{"compound": "M-type lutetium tantalate", "space_group": "C2/c", "system": "vacant oxygen site (Va_O), site 8f at 0.25 0.47 0.22", "method": "r²SCAN with HSE06 band edges", "zero phonon line (hole capture at charge +1) [eV]": 3.53, "relaxation energy (hole capture at charge +1) [eV]": 1.40, "mean phonon energy (hole capture at charge +1) [meV]": 43, "lower bound on the Huang Rhys factor (hole capture at charge +1)": 32.2, "classical barrier to nonradiative capture (hole capture at charge +1) [eV]": 0.81, "emission peak if radiative (hole capture at charge +1) [eV]": 2.13}
{"compound": "orthorhombic ZnSO4 (zinc sulphate)", "space_group": "Pnma", "system": "copper interstitial defect (Cu_i), in the growth that favours it most", "method": "r²SCAN with HSE06 band edges", "remark": "further charges may be stable; By its imaginary polar vibration the perfect crystal would distort at 0 K, and these numbers are for the undistorted form", "formation energy with Fermi level in mid gap [eV]": 1.43}
{"compound": "tetragonal Ba1 P2 Zn2", "space_group": "I4/mmm", "system": "(103) facet, top layer Zn, then P, from the bulk band edges", "method": "HSE06", "ionization energy [eV]": 3.98, "lab value": "Ba1 P2 Zn2 (I4/mmm): ionisation energy = 4.9 eV (powder, photoelectron yield spectroscopy)"}
{"compound": "tetragonal As1 Cu1 Mg1", "space_group": "P4/nmm", "system": "copper-on-magnesium antisite (Cu_Mg), in the growth that favours it most", "method": "r²SCAN with HSE06 band edges", "formation energy with Fermi level in mid gap [eV]": 0.22}
{"compound": "hexagonal C1 Ga2 Mo2", "space_group": "P63/mmc", "system": "dilute carbon-site boron (B_C)", "method": "r2SCAN", "heat of solution at saturation [eV]": 0.33, "change of volume [Å³ per solute atom]": -1.7}
{"compound": "SrSn0.375Zr0.625O3", "space_group": "Pnma", "system": "statistically disordered mixed crystal", "method": "r2SCAN", "energy of formation [eV/atom]": -3.18}
{"compound": "tetragonal ThOSe (thorium oxyselenide)", "space_group": "P4/nmm", "system": "selenium-site nitrogen (N_Se), in the growth that favours it most", "method": "r²SCAN with HSE06 band edges", "formation energy with Fermi level in mid gap [eV]": 2.75}
{"compound": "orthorhombic CoPSe (cobalt phosphoselenide)", "space_group": "Pbca", "system": "selenium-site fluorine (F_Se)", "method": "r²SCAN with HSE06 band edges", "remark": "further charges may be stable", "transition level above valence band (+1/0) [eV]": 1.12, "transition level below conduction band (+1/0) [eV]": 0.35}
{"compound": "monoclinic Sn(SO3)2 (tin(IV) sulfite)", "space_group": "P21/c", "system": "oxygen-site chlorine (Cl_O), site 4e at 0.09 0.08 0.75", "method": "r²SCAN with HSE06 band edges", "unpaired electrons (charge +1)": 0.00, "unpaired electrons (charge 0)": 1, "unpaired electrons (charge -1)": 0.00}
{"compound": "monoclinic Cu1 Ga1 Se3 Zn1", "space_group": "Cm", "system": "(010) facet, top layer Cu1 Ga1 Se3 Zn1, then Cu1 Ga1 Se3 Zn1", "method": "r2SCAN", "surface energy [J/m2]": 0.40}
{"compound": "In0.5Sb1.5S3", "space_group": "Pnma", "system": "statistically disordered mixed crystal", "method": "r²SCAN+rVV10", "remark": "The cell didn't keep the structure that is given, since its atoms moved up to 1.0 Å from their sites, the atoms of one kind of site moved 0.91 Å together and it was strained by 12%, so its values are those of a distorted form", "mean lengths of the given structures bonds (Sb–S) [Å]": 2.79, "mean lengths of the given structures bonds (In–S) [Å]": 2.69}
{"compound": "NASICON-type RbSn2(PO4)3", "system": "rubidium self-interstitial (Rb_i)", "method": "r²SCAN with HSE06 band edges", "unpaired electrons (charge +1)": 0.00, "unpaired electrons (charge 0)": 1}
{"compound": "monoclinic Lu2 O4 Zn1", "space_group": "C2/m", "system": "(311) facet, top layer 2 Lu, then ZnO4, from the bulk band edges", "method": "HSE06", "electron affinity [eV]": 1.63}
{"compound": "orthorhombic Be1 Te2 Zn1", "space_group": "Pmn21", "system": "(010) facet, top layer Te, then Zn, from the bulk band edges", "method": "r²SCAN+rVV10", "electron affinity [eV]": 3.03}
{"compound": "orthorhombic Be1 Hg1 S2", "space_group": "Pna21", "system": "beryllium-site aluminum (Al_Be)", "method": "HSE06", "transition level above valence band (+1/0) [eV]": 2.56, "transition level below conduction band (+1/0) [eV]": 0.02}
{"compound": "Sr6Y2Al4O15", "space_group": "C2", "system": "(100) surface, ending in O over O and Al, from the bulk band edges", "method": "r2SCAN", "electron affinity [eV]": 1.65}
{"compound": "chalcopyrite MgSnAs2", "system": "arsenic-on-tin antisite (As_Sn), in the growth that favours it most", "method": "r²SCAN+rVV10 with HSE06 band edges", "formation energy with Fermi level in mid gap [eV]": 1.09}
{"compound": "hexagonal Ir1 Mn3", "space_group": "P63/mmc", "system": "(0001) facet, top layer Ir1 Mn3, then Ir1 Mn3", "method": "r2SCAN", "work function [eV]": 4.56}
{"compound": "tetragonal Cd2 P4 Si1 Sn1", "space_group": "I-4", "system": "(101) facet, top layer half a layer of P, then Cd, from the bulk band edges", "method": "HSE06", "ionization energy [eV]": 5.83}
{"compound": "orthorhombic B4 Ca1 S7", "space_group": "Pmn21", "system": "calcium-site lithium (Li_Ca)", "method": "r²SCAN with HSE06 band edges", "remark": "further charges may be stable", "transition level above valence band (0/-1) [eV]": 0.59, "transition level below conduction band (0/-1) [eV]": 3.19}
{"compound": "NiAs-type magnesium telluride", "space_group": "P63/mmc", "system": "tellurium-site nitrogen (N_Te)", "method": "r²SCAN+rVV10 with HSE06 band edges", "remark": "further charges may be stable", "transition level above valence band (0/-1) [eV]": 0.28, "transition level below conduction band (0/-1) [eV]": 1.23}
{"compound": "trigonal Co1 O5 Zn4", "space_group": "P3m1", "system": "(10-10) facet, top layer Zn3Co2O5, then Zn5O5, from the bulk band edges", "method": "r²SCAN+U", "ionization energy [eV]": 5.69}
{"compound": "orthorhombic Mg5 Rh1 Y1", "space_group": "Cmcm", "system": "(001) facet, top layer half a layer of Mg, then Mg and Mg", "method": "r2SCAN", "tensile surface stress averaged over directions [N/m]": 0.6}
{"compound": "C9H7BrCuN3O2", "space_group": "P-1", "system": "(111) surface, ending in OH2 (out of C4O2H4) over C4OH2 (out of C4O2H4) and CuC4N2H", "method": "r²SCAN+rVV10", "surface energy [J/m2]": 0.21}